| Compound | Symmetry | measured | Functional | Cell volume per atom [Å3/atom] |
|---|---|---|---|---|
| double perovskite TaScBa2O6 | - | - | r2SCAN meta-GGA | 14.0 |
| Y2CaO4 | No. 62 | - | PBE0 | 13.8 |
| CuAu-ordered In0.5Ga0.5Sb | - | - | r2SCAN meta-GGA | 32.0 |
| cubic indium germanate | - | In2Ge2O7 (C2/m): volume = 12.54 Å³/atom (diffraction) | r2SCANh | 10.4 |
| CdMg5S6 | No. 12 | - | r2SCAN meta-GGA | 18.1 |
| SnHgCuAgTe4 | No. 82 | - | HSE06 hybrid DFT | 32.1 |
| Cd3Br2 | No. 70 | - | r2SCAN+D4 | 31.8 |
| Pd3NaSi2 | No. 44 | - | r2SCAN meta-GGA | 16.3 |
| RuBa3O6 | No. 14 | - | r2SCAN meta-GGA | 16.7 |
| VNa2O3 | No. 15 | - | r2SCAN meta-GGA | 10.7 |
| Ni2FeO5B | No. 55 | volume = 9.38 Å³/atom (diffraction) | r2SCAN+U | 9.4 |
| Ag5Sc4La | No. 123 | - | r2SCAN meta-GGA | 21.2 |
| Tb2ZrSe5 | Pnma | - | r2SCAN meta-GGA | 23.5 |
| KSc3Se4 | P63/mmc | - | r2SCAN meta-GGA | 23.1 |
| AgLi3S2 | No. 72 | - | HSE06 hybrid DFT | 17.3 |
| BiLa2N | No. 129 | - | optB86b-vdW | 27.2 |
| gadolinium fluorosulfide (GdSF) | No. 129 | volume = 16.75 Å³/atom (diffraction) | r2SCAN meta-GGA | 16.8 |
| yttrium oxytelluride (Y2O2Te) | No. 15 | - | HSE06 hybrid DFT | 19.3 |
| SmGaO3 | Pnma | - | r2SCAN meta-GGA | 11.3 |
| aluminum diboride (AlB2) | No. 191 | - | r2SCAN meta-GGA | 8.5 |
| Os7B3 | No. 186 | - | r2SCAN meta-GGA | 11.7 |
| CdLi2SiTe4 | No. 121 | - | r2SCAN meta-GGA | 30.6 |
| AgLi5 | No. 12 | - | r2SCAN meta-GGA | 17.8 |
| MoIn2O6 | No. 136 | - | r2SCAN+U | 12.3 |
| Sb4S3 | No. 166 | - | r2SCAN+D4 | 26.7 |
| CuLaTeS | No. 14 | volume = 23.46 Å³/atom (153 K, diffraction) | r2SCAN+rVV10 | 23.4 |
| monoclinic MnSb2S4 | - | MnSb2S4 (Pnma): volume = 22.45 Å³/atom (diffraction) | r2SCAN+rVV10 | 23.5 |
| Co2Tb3Ge7 | No. 65 | - | r2SCAN meta-GGA | 18.1 |
| Pt2Rh5 | No. 139 | - | r2SCAN meta-GGA | 14.2 |
| CaMoO3 | Pnma | volume = 11.84 Å³/atom (diffraction) | r2SCAN+U | 12.0 |
| LiSnAs | P63mc | - | r2SCAN+rVV10 | 25.6 |
| Sc2Ba3F12 | No. 127 | - | r2SCAN meta-GGA | 14.8 |